Computed values

Crystal  Symmetry  Method  Bulk modulus [GPa]  measured
barium zinc fluoride (BaZnF4)  Cmc21  PBE0  61  -
lanthanum(III) phosphate (LaPO4)  P21/c  PBE+D3  111  bulk modulus 99 GPa (monazite)
hexagonal close-packed elemental thallium  -  MS2  38  bulk modulus 35.9 GPa (298 K, isothermal)
BiPdEr  F-43m  DFT (r2SCAN)  90  -
K2CaC2O6  R-3m  HSEsol  52  bulk modulus 46.9 GPa (single crystal, 295 K, single-crystal and powder synchrotron XRD in a diamond anvil cell)
AlB2-type MgB2  P6/mmm  r²SCAN+D3  157  bulk modulus 155 GPa (hexagonal MgB2 (AlB2 type), powder, 300 K, synchrotron x-ray diffraction in diamond anvil cell)
scheelite zirconium orthogermanate  -  r²SCAN+D3  232  bulk modulus 238 GPa (high-pressure angle-dispersive powder X-ray diffraction)
dolomite (calcium magnesium dicarbonate)  -  r²SCAN+D3  102  bulk modulus 94.9 GPa (dolomite, isotropic polycrystal average)
Ni2Ti4O  Fd-3m  revPBE  162  -
calcium boride (CaB6)  Pm-3m  rev-vdW-DF2  153  bulk modulus 170 GPa (powder, synchrotron XRD in a diamond anvil cell at room temperature)
chalcopyrite ZnGeP2  I-42d  B3LYP  73  bulk modulus 79 GPa (energy-dispersive x-ray diffraction in a diamond anvil cell)
C15 HfV2  Fd-3m  rev-vdW-DF2  152  bulk modulus 117 GPa (sound velocity)
terbium tetraboride (TbB4)  P4/mbm  DFT (PBE)  180  bulk modulus 176.1 GPa (powder, 295 K, diamond-cell XRD to 10 GPa)
niningerite (magnesium monosulfide)  -  BLYP  68  bulk modulus 78.9 GPa (powder, high-pressure equation of state)
cubic RbBH4  F-43m  rev-vdW-DF2  15  RbBH4 (Fm-3m): bulk modulus 14.5 GPa
strontium (Sr)  Fm-3m  AM05  12  bulk modulus 11.83 GPa (isothermal, piston-cylinder compression)
CuAs2O4  P42/mbc  AM05  13  -
La3S4  I-43d  revPBE  66  bulk modulus 74 GPa
V2GeC  P63/mmc  HSE06+D3  241  bulk modulus 165 GPa (MAX phase)
C16 NiZr2  I4/mcm  r²SCAN, Reuss's bound at 300 K  118  bulk modulus 119 GPa (CuAl2 (C16) type, extrapolated to 0 K)
FePb4Sb6S14  P21/c  r²SCAN+rVV10  37  -
mcconnellite (copper(I) chromite)  -  DFT (r2SCAN)  175  bulk modulus 156 GPa (3-layer polytype, powder, synchrotron XRD in diamond anvil cell)
berndtite (stannic sulfide)  P-3m1  rev-vdW-DF2  34  bulk modulus 29 GPa (berndtite, single crystal, isothermal, linear P-V fit to 5 GPa, static compression)
InTi2C MAX phase  -  r²SCANh  144  bulk modulus 148 GPa (211 MAX phase, hexagonal, powder, 300 K, high-pressure synchrotron XRD in DAC)
lanthanum hexaboride (LaB6)  Pm-3m  PET-OMat, Reuss's bound at 300 K, on a structure that the potential relaxed and DFT didn't  173  bulk modulus 173 GPa (CaB6 type)
CdSiP2  I-42d  hybrid DFT (HSE06)  83  bulk modulus 97 GPa (chalcopyrite)
rock-salt yttrium monoantimonide  -  PBE+D3  66  bulk modulus 66 GPa (NaCl type)
cubic barium zirconium oxide  -  rev-vdW-DF2  158  -
calcite (calcium carbonate)  -  optB86b-vdW, Reuss's bound, as under hydrostatic pressure  77  bulk modulus 76.8 GPa (calcite)
NaCl-type cerium monosulfide  -  optB88-vdW  78  bulk modulus 82 GPa (static compression)
HfB2O5  P21/c  r²SCAN, Reuss's bound at 300 K  229  bulk modulus 223 GPa (single crystal, synchrotron single-crystal X-ray diffraction in a diamond anvil cell)
HoPO4  I41/amd  PET-OMat, Reuss's bound at 300 K, on a structure that the potential relaxed and DFT didn't  130  bulk modulus 152 GPa (zircon, single crystal, 300 K, high-pressure single-crystal XRD)